DFT results

| Crystal | Symmetry | System | Method | Mean atomic volume [Å3/atom] | observed |
|---|---|---|---|---|---|
| In3AlN3As | P3m1 | - | PET-MAD-S 1.6 (machine-learned potential) | 17.0 | - |
| Ta2MoVC4 | R-3m | +0.5% biaxial strain in the (0001) plane | PBEsol | 10.3 | - |
| Sc2RuFe3 | P6_3/mmc | - | PBE | 14.6 | - |
| Cu2PI | P3m1 | - | PBE+D3(BJ) | 21.3 | - |
| NbMo | P2/m | - | PBEsol | 16.3 | - |
| SiO2 | Pna21 | - | PBEsol | 13.3 | SiO2 (P3121): volume 12.58 Å³/atom (diffraction) |
| Ga3InP4 | Cm | - | PBE | 22.2 | - |
| MnZnSe2 | C2/m | +1% biaxial strain in the (001) plane | PET-OMat-S (machine-learned potential) | 20.1 | - |
| Cd4HgS5 | P3m1 | - | PET-OMAD-S (machine-learned potential) | 24.9 | - |
| Li2Mn2PAs | P4mm | - | PBEsol | 15.0 | - |
| MgZnO2 | R-3m | +0.8% biaxial strain in the (0001) plane | rigid-ion Morse (force field) | 9.4 | - |
| GeSi3O8 | P2/m | -1% biaxial strain in the (001) plane | rigid-ion Morse (force field) | 8.5 | - |
| rock-salt BaS | Fm-3m | -1% uniaxial strain along [110] | PW91 | 33.4 | unstrained BaS (Fm-3m): volume 32.58 Å³/atom (diffraction) |
| Zr3V2N5 | R-3m | at 15 GPa | PBEsol | 10.0 | - |
| Ba3SrO4 | Pm-3m | +4.5% uniaxial strain along [001] | MACE-MPA-0 (machine-learned potential) | 21.4 | - |
| ZrHfCu2 | Pmma | at 8 GPa | MACE-MPA-0 (machine-learned potential) | 16.4 | - |
| Ba2SnTiO6 | Fm-3m | - | PBE+U | 13.9 | - |
| Al3Zn | Pm-3m | - | PBEsol | 15.8 | - |
| Nb2VN3 | Cm | +2% uniaxial strain along [001] | PBE | 10.3 | - |
| Co2CuNi | Cmmm | - | MACE-MPA-0 (machine-learned potential) | 11.2 | - |
| HfTiSbP | P6_3mc | - | SevenNet-l3i5 (machine-learned potential) | 19.5 | - |
| GaSb | Pa-3 | - | PBEsol | 26.0 | - |
| WO3 | Cmcm | -1% uniaxial strain along [100] | PBE | 14.3 | unstrained WO3 (P21/c): volume 13.24 Å³/atom (diffraction) |
| wurtzite SiGe | P6_3mc | - | r2SCAN | 21.3 | - |